Computed values

DFT-r2SCAN predicts that Mg2Y2LuIn in P-3m1 has an atomic volume of 26.3 Å3/atom. DFT (LDA) predicts that MgZnSSe in P63mc has an atomic volume of 21.7 Å3/atom. DFT-PBEsol predicts that beta-Si3N4 in P63/m has an atomic volume of 10.5 Å3/atom. When it is measured, the volume is 10.39 Å³/atom (200 K, diffraction). DFT-HSE06 gives wurtzite cadmium(II) selenide an atomic volume of 29.0 Å3/atom. Experiment gives it a volume of 28.05 Å³/atom (diffraction). DFT-r2SCAN predicts that monoclinic Sn₃Ca₂O₈ in C2/m, no. 12 (+1% [010] uniaxial strain) has an atomic volume of 13.9 Å3/atom. MACE-MPA-0 (machine-learned potential) gives hexagonal VRbCl₃ in P6₃/mmc, no. 194 (remark: not the ground state) an atomic volume of 26.7 Å3/atom. Experimentally, VRbCl3 (P63/mmc) has a volume of 25.77 Å³/atom (diffraction). DFT (LDA) gives tetragonal Ag₂RhTi in I4/mmm, no. 139 (under an applied pressure of 1.5 GPa) an atomic volume of 14.7 Å3/atom. r2SCAN+D3(BJ) predicts that monoclinic tantalum(V) oxide (Ta₂O₅) in C2/m, no. 12 has an atomic volume of 13.8 Å3/atom. When Ta2O5 (Pmmm) is measured, the volume is 12.73 Å³/atom (diffraction). vdW-DF-cx predicts that wakefieldite (yttrium vanadate) has an atomic volume of 13.3 Å3/atom. Experiment gives it a volume of 13.28 Å³/atom (diffraction). OFR2 predicts that monoclinic tungsten diarsenide (WAs₂) in C2/m, no. 12 (+2% [010] uniaxial strain) has an atomic volume of 17.1 Å3/atom. MACE-MPA-0 (machine-learned potential) predicts that HfS in I41md has an atomic volume of 17.3 Å3/atom. DFT-HSE06 predicts that CsCl-type titanium monoaluminide has an atomic volume of 15.8 Å3/atom. DFT-r2SCAN predicts that tetragonal TiSiC₂ in P-4m2, no. 115 (+0.8% [100] uniaxial strain) has an atomic volume of 11.8 Å3/atom. DFT (LDA) predicts that trigonal HfAgCsF₆ in P312, no. 149 has an atomic volume of 19.4 Å3/atom. PET-OMat-S (machine-learned potential) predicts that wurtzite CdTe in P63mc (+0.75% biaxial strain in the (11-20) plane) has an atomic volume of 36.7 Å3/atom. Experiment gives unstrained CdTe (F-43m) a volume of 34.01 Å³/atom (diffraction). GFN1-xTB (tight binding) gives rhombohedral SnGe₂Si₅ in R3m, no. 160 an atomic volume of 23.6 Å3/atom. DFT-r2SCAN gives hexagonal hafnium(II) oxide (HfO) in P-62m, no. 189 an atomic volume of 12.4 Å3/atom. DFT-r2SCAN gives monoclinic Sb₂SO₆ in C2/c, no. 15 (biaxial ε_∥ = -0.75%, (010) plane) an atomic volume of 14.2 Å3/atom. DFT-PBEsol predicts that Al5P2AsN2 in I-4m2 (at 3 GPa) has an atomic volume of 15.6 Å3/atom. MACE-MPA-0 (machine-learned potential) predicts that BaCdBiH in P3m1 has an atomic volume of 27.6 Å3/atom. DFT-HSE06 predicts that monoclinic Bi₂Pd₈PtNi in C2/m, no. 12 (under an applied pressure of 1.5 GPa) has an atomic volume of 15.8 Å3/atom. MACE-MPA-0 (machine-learned potential) gives Ca3CdO4 in Pm-3m an atomic volume of 13.9 Å3/atom. DFT-r2SCAN predicts that Ba3SrTa2O9 in P-3m1 (-1.2% biaxial strain in the (10-10) plane) has an atomic volume of 15.3 Å3/atom. Experimentally, unstrained Ba3SrTa2O9 (P63/mmc) has a volume of 16.34 Å³/atom (diffraction). DFT-PBEsol predicts that tetragonal AgSrO₂ in P4/mmm, no. 123 has an atomic volume of 14.5 Å3/atom.